Computed values

1. Fe3Mn2Ni7 (Fmmm, #69), (001)-plane biaxial strain: -0.5%: MACE-MPA-0 (machine-learned potential) energy relative to the unstrained cell 0.698 meV/atom, mean in-plane stress, positive in tension -1.969 GPa
2. NaNbNCl (P-6m2): GGA-PBE (remark: doubtful: the k-mesh, or the interpolation on it, may be too coarse) density of states within about 0.2 eV of the Fermi level 0.506 states/eV per atom
3. gamma-trisilicon tetranitride: revPBE volume 8.6 Å³ per atom; vs lab value: Si3N4 (P63/m): volume 10.39 Å³/atom (150 K, diffraction)
4. InBiS2 (P3m1): rev-vdW-DF2 lattice constant a 4.627 Å, lattice constant c 7.920 Å, density 4.388 g/cm³, mean distance to the nearest neighbour 2.688 Å
5. Li2Y (Fd-3m): WC density of states within about 0.2 eV of the Fermi level 0.858 states/eV per atom
6. beta-Ge3N4 (P63/m): PBE+D3 (remark: doubtful: it includes the strain energy of another functional's geometry) formation energy -0.08 eV per atom; vs lab value: Ge3N4 (phase not stated): formation enthalpy -65.3 kJ/mol (298 K)
7. 14H-carborundum, (0001)-plane biaxial strain: +3%: GGA-PBE volume 11.1 Å³ per atom; vs lab value: unstrained SiC (P3m1): volume 10.35 Å³/atom (diffraction)
8. TaNbS3Se (P3m1): PBE+D3(BJ) density of states within about 0.2 eV of the Fermi level 0.820 states/eV per atom
9. demicheleite-(Br) (BiSBr) (Pnma), +1.5% biaxial strain in the (100) plane: PBE+D3(BJ) energy relative to the unstrained cell 1.913 meV/atom, mean in-plane stress, positive in tension 0.764 GPa
10. fluorite-type strontium dichloride: GGA-PBE volume 29.1 Å³ per atom; vs lab value: volume 28.23 Å³/atom (diffraction)
11. wurtzite indium mononitride: PBE0 theoretical band gap 1.42 eV; vs lab value: band gap 0.7 eV (300 K, direct)
12. Bi3LiSe6Tl2 (C2/m, #12): PET-OMat-S (machine-learned potential) (remark: without LO-TO splitting) highest zone-center phonon 163 cm⁻¹
13. IrPt2NiSi4 (Pm): GGA-PBE formation energy -0.65 eV per atom
14. O8TiZr3 (P-4m2, #115): GGA-PBE theoretical band gap 2.32 eV
15. InGa2AlO6 (R3), -1.5% uniaxial strain along [1-100]: DFT-LDA (remark: doubtful) hole mass (harmonic mean over directions) 1.458 m_e
16. AlGa2In2Sb5 (R3m, #160): DFT-LDA (remark: doubtful: it includes the strain energy of another functional's geometry) formation energy -0.09 eV per atom
17. aluminium nitride (P6_3/mmc, #194), at a pressure of 1.5 GPa: HSE06@PBE theoretical band gap 3.01 eV; vs lab value: AlN (phase not stated) at ambient pressure: band gap 6.2 eV (298 K, second group's measurement, ±0.1 eV, optical absorption)
18. Ge5Si3 (Cm, #8), +3% strain applied along the [100] axis: GFN1-xTB (tight binding) (remark: doubtful: the gap is so narrow that the bands may be crossed or inverted) theoretical band gap 0.05 eV
19. In4PAsSb2 (Pm): PBEsol+D3(BJ) (remark: doubtful: it includes the strain energy of another functional's geometry) formation energy -0.02 eV per atom
20. In3LiO2 (R-3m, #166): GGA-PBEsol (remark: without LO-TO splitting) highest zone-center phonon 832 cm⁻¹
21. H2MnO2 (C2/m, #12): rev-vdW-DF2 lattice constant a 5.721 Å, lattice constant b 3.317 Å, lattice constant c 4.625 Å, density 3.365 g/cm³, mean distance to the nearest neighbour 1.222 Å, β of the conventional cell 90.21 °; vs lab value: H2MnO2 (P-3m1): density 3.26 g/cm³
22. cubic potassium metaaluminate: PET-OMat-S (machine-learned potential) volume 16.4 Å³ per atom; vs lab value: KAlO2 (Pbca): volume 14.35 Å³/atom (300 K, diffraction)
23. EuGe2-type calcium disilicide: GGA-PBE resistivity times mean free path, ρλ (in the basal plane) 29.91 10⁻¹⁶ Ω m², resistivity times mean free path, ρλ (along c) 53.84 10⁻¹⁶ Ω m²
24. β-LiPb (Pm-3m): PET-MAD-S 1.6 (machine-learned potential) bulk modulus 36 GPa